First-principles data

- InGa2Sb3 [I-4m2]: PBEsol volume 30 Å³/atom
- Tl2Te5 [I4/m]: PBEsol volume 34 Å³/atom
- Hf<sub>3</sub>Pd<sub>2</sub>Ti [#99], -0.8% biaxial strain parallel to (001): PBEsol volume 18 Å³/atom
- stannite-type CuMn2InSe4 [I-42m], -0.75% biaxial strain in the (001) plane: r²SCAN+rVV10 volume 24 Å³/atom
- CuSnTi<sub>2</sub> [#123]: AM05 volume 16 Å³/atom
- SrTa2Si2C [P4/mmm]: PBEsol volume 17 Å³/atom
- Sr2RhGa [R3m]: r²SCAN volume 33 Å³/atom
- LiSnTi<sub>2</sub> [#65]: PET-OMat-S (machine-learned potential) volume 17 Å³/atom
- TlNaAg2Se2 [P-3m1]: WC volume 24 Å³/atom
- BaZnOS [P3m1]: LDA volume 20 Å³/atom; vs measured: BaZnOS (Cmcm): volume = 19.47 Å³/atom (240 K, diffraction)
- HfSSe [#62]: SevenNet-l3i5 (machine-learned potential) volume 22 Å³/atom
- Ba<sub>3</sub>Si<sub>5</sub> [#189]: mBEEF volume 29 Å³/atom
- Bi<sub>2</sub>O<sub>6</sub>S [#15]: LDA volume 13 Å³/atom
- Pb<sub>6</sub>S<sub>3</sub>Se<sub>2</sub>Te [#12]: r²SCAN volume 29 Å³/atom
- GaMg<sub>6</sub>Sn [#38]: PET-MAD-S 1.6 (machine-learned potential) volume 22 Å³/atom
- Au<sub>3</sub>NbV<sub>2</sub> [#123]: PBEsol volume 16 Å³/atom
- S<sub>2</sub>SeTeZn<sub>4</sub> [#8], +3.6% strain applied along the [100] axis: r²SCAN+D4 volume 23 Å³/atom
- MoNNb [#129], +1% biaxial strain parallel to (001): BLYP volume 13 Å³/atom
- Ni3ZnC [Pm-3m]: HISS volume 10 Å³/atom
- AgCu$_2$AsTe$_4$ [I$\bar{4}$2m, No. 121]: HSE06 volume 28 Å³/atom
- InLaSSe [#6]: MACE-MPA-0 (machine-learned potential) volume 26 Å³/atom
- BaInRh<sub>2</sub> [#166]: r²SCAN+D3(BJ) volume 25 Å³/atom
- InAl3PAs3 [Pmm2], at 2 GPa: r²SCAN volume 23 Å³/atom
- Cd3ZnSe3Te [Cm], at 3 GPa: PBEsol volume 27 Å³/atom
- Ca<sub>2</sub>O<sub>7</sub>Sb<sub>2</sub> [#12]: PBEsol volume 16 Å³/atom; vs measured: Ca2O7Sb2 (Fd-3m): volume = 12.27 Å³/atom (diffraction)
- C<sub>2</sub>HgN<sub>2</sub>S<sub>2</sub> [#12], pressure: 2 GPa: HSE06+D3 volume 18 Å³/atom; vs measured: C2HgN2S2 (C2/m) at ambient pressure: volume = 20.12 Å³/atom (diffraction)
- Sr2PtZn [P4/mmm]: r²SCAN volume 27 Å³/atom
- Ga<sub>2</sub>Ge<sub>3</sub>InLa<sub>3</sub>Y<sub>3</sub> [#5], -1.5% biaxial strain parallel to (001): PET-OMat-S (machine-learned potential) volume 26 Å³/atom
- Ca<sub>2</sub>CdRh<sub>3</sub> [#166]: PBEsol volume 19 Å³/atom
- Nb<sub>2</sub>Rh [#140]: r²SCAN+D3(BJ)-ATM volume 17 Å³/atom
- BGaIn<sub>2</sub>P<sub>3</sub>Sb [#25]: PBEsol volume 22 Å³/atom
- BiLuO<sub>6</sub>Sr<sub>2</sub> [#225]: SevenNet-l3i5+D3(BJ) (machine-learned potential) volume 15 Å³/atom